Computed values

Formula, Space group, Method, Formation energy [eV/atom], observed
D022 VAl3, -, r2SCAN, -0.3, "formation enthalpy -111 kJ/mol (at 298 K, by calorimetry)"
Tl2RuBr6, C2/m, r2SCAN, -0.7, -
NaAuSn, Pnma, r2SCAN, -0.4, -
Cs3SbS2F4, P3m1, r2SCAN+rVV10, -2.1, -
LiInS2, Cm, r2SCANh, -1.1, -
Mg2BeF6, P21, PBE, -3.4, -
Ba2AlSbO6, P-3m1, r2SCANh, -2.6, -
Rb2PbTa2O7, Fmm2, r2SCAN, -2.6, -
Mg3Ta2B10, P6/mmm, PBE, -0.4, -
Ba2AuP, R-3m, r2SCAN, -1.0, -
YbLu2Te4, R-3m, r2SCAN+rVV10, -1.6, -
SiNHCl7, P1, r2SCAN+rVV10, -0.7, -